DFT results

formula	symmetry	system	method	remark	result	observed
trigonal Mo2SSe3	No. 156	+1% biaxial strain in the (0001) plane	PBE+D3(BJ)	-	cell volume per atom 19.4 Å³ per atom	-
monoclinic Au3KS2	No. 12	-	PBE	-	unit-cell edge length a 19.25 Å; cell parameter along the b axis 4.452 Å; lattice constant c 8.665 Å; mass density 6.843 g cm⁻³; mean nearest-neighbour (NN) spacing 2.489 Å; lattice parameter β (conventional cell) 114.9 degrees	-
orthorhombic Lu2EuSe4	No. 62	-	PBE+U	-	magnetization M 1.00 μB/atom	-
Co3Cu3Sb2	P-4m2	-	PBEsol	-	density of states within about 0.2 eV of the Fermi energy 0.910 states/eV per atom; electron spin polarization in an energy window around EF -48.77 %	-
cubic SiIn	No. 221	-	PW91	doubtful: it includes the strain energy of another functional's geometry	ΔEf 0.51 eV per atom	-
Mn6IrNiN2	P4/mmm	at 5 GPa	LDA	-	unit-cell edge length a 3.639 Å; lattice constant c 7.268 Å; mass density 10.50 g cm⁻³; mean nearest-neighbour (NN) spacing 1.963 Å; shortest bond length from Ni to its first coordination sphere 2.573 Å; d_max from Ni to its first coordination shell 2.574 Å	-
GeSSe	-	two-dimensional crystal	PBE+SOC	-	work function 5.58 eV	-
NbTi3Si2Ge2	Pmm2	+0.8% biaxial strain in the (001) plane	PET-MAD-S 1.6 (machine-learned potential)	-	cell volume per atom 15.7 Å³ per atom	-
rhombohedral SnZnLi3	No. 160	+1.2% uniaxial strain along [0001]	PBE	-	computed band gap 0.00 eV	-
wurtzite SiGe	P63mc	-	PBE	-	Debye temperature ΘD from the average sound velocity 448.8 K	-
cubic SnS2O6	No. 205	-	r2SCAN	-	average electron effective mass 0.38 m_0	-
cubic LaB6	No. 221	-	PBE	-	cell volume per atom 10.2 Å³ per atom	volume = 10.26 Å³/atom (diffraction)
hexagonal PBr3	No. 173	-1% biaxial strain in the (0001) plane	r2SCAN+D3(BJ)	-	unit-cell edge length a 6.581 Å; lattice constant c 7.063 Å; mass density 3.393 g cm⁻³; mean nearest-neighbour (NN) spacing 2.237 Å; shortest bond length from Br to its first coordination sphere 2.237 Å; d_max from Br to its first coordination shell 2.237 Å	unstrained PBr3 (Pnma): density = 3.47 g/cm³ (from unit cell)
orthorhombic Ni3PtFe2Mn2	No. 38	+1% uniaxial strain along [100]	WC	-	magnetization M 1.79 μB/atom	-
orthorhombic Ni2Co3Fe5	No. 65	+2% biaxial strain in the (001) plane	PBEsol	-	density of states within about 0.2 eV of the Fermi energy 1.030 states/eV per atom; electron spin polarization in an energy window around EF -57.00 %; largest local magnetic moment (spin contribution) 2.580 Bohr magnetons; ΔE vs. the undeformed cell -0.127 meV atom⁻¹; ⟨σ∥⟩ (tension positive) -0.017 GPa	-
monoclinic ScInSi2O7	No. 5	-	PW91	-	harmonic mean of the directional hole effective masses 2.314 m_0	-
Cr3GeC	Cmcm	-	PBE	-	cell volume per atom 11.4 Å³ per atom	-
monoclinic PdNi3Ge4	No. 6	-	PW91	-	density of states within about 0.2 eV of the Fermi energy 0.318 states/eV per atom	-
rhombohedral SnHfZn2O6	No. 146	+1.6% biaxial strain in the (11-20) plane	PBE	doubtful	harmonic mean of the directional hole effective masses 4.211 m_0	-
monoclinic Ta4Se5S3	No. 8	-	PET-OMat-S (machine-learned potential)	doubtful: it includes the strain energy of another functional's geometry	ΔEf -0.90 eV per atom	-
rhombohedral FeVO3	No. 155	-	RPBE	-	density of states within about 0.2 eV of the Fermi energy 0.732 states/eV per atom; electron spin polarization in an energy window around EF 19.08 %; largest local magnetic moment (spin contribution) 3.604 Bohr magnetons	-
tetragonal TiCuRbN2	No. 115	-	PBEsol	-	cell volume per atom 16.4 Å³ per atom	-
monoclinic NiPdPt2Co2	No. 12	+1% biaxial strain in the (001) plane	PBE	-	unit-cell edge length a 8.367 Å; cell parameter along the b axis 3.852 Å; lattice constant c 5.274 Å; mass density 13.78 g cm⁻³; mean nearest-neighbour (NN) spacing 2.626 Å; shortest bond length from Pt to its first coordination sphere 2.621 Å	-
cubic SnTiPbBaO6	No. 216	+1.2% uniaxial strain along [001]	PBE	-	cell volume per atom 13.6 Å³ per atom	-
monoclinic ZnCd3Se4	No. 4	-	PBEsol	-	harmonic mean of the directional hole effective masses 0.183 m_0	-
orthorhombic HgZnH3F	No. 38	-	PBE+D3(BJ)	-	cell volume per atom 12.4 Å³ per atom	-
PtO2	P63mc	-2% uniaxial strain along [1-100]	PBE+D3(BJ)	-	ΔE vs. the undeformed cell 4.767 meV atom⁻¹; longitudinal stress in uniaxial tension (+) or compression (−) -6.069 GPa	-
cubic CeBaNaAsO6	No. 216	-4.5% biaxial strain in the (001) plane, other dimensions held	HSE06	-	computed band gap 4.35 eV	-
GeSnS2Se2	-	two-dimensional crystal, -1.2% biaxial strain in its plane	PBE+D3(BJ)	doubtful: the gap is so narrow that the bands may be inverted	harmonic mean of the directional hole effective masses 0.341 m_0	-
trigonal Al2InP3	No. 156	+1% uniaxial strain along [1-100]	LAK	-	ΔE vs. the undeformed cell 0.848 meV atom⁻¹; longitudinal stress in uniaxial tension (+) or compression (−) 1.226 GPa	-
Ga8P3As5	P2	-0.75% uniaxial strain along [100]	LDA	-	computed minimum direct band gap 0.884 eV	-
B2 PdZr	No. 221	-	r2SCAN	-	density of states within about 0.2 eV of the Fermi energy 1.067 states/eV per atom; Fermi velocity averaged over the Fermi surface 5.166 10⁵ m/s	-